First-principles data

1. corundum-type Ga2O3, +1% isotropic strain within the (0001) plane: GGA-PBEsol average volume per atom 10 A^3/atom [experiment: unstrained Ga2O3 (C2/m): volume 10.44 Å³/atom (273 K, diffraction)]
2. La3Sn4 [Cmcm], -2.25% uniaxial strain along [010]: MACE-MPA-0 (machine-learned potential) average volume per atom 31 A^3/atom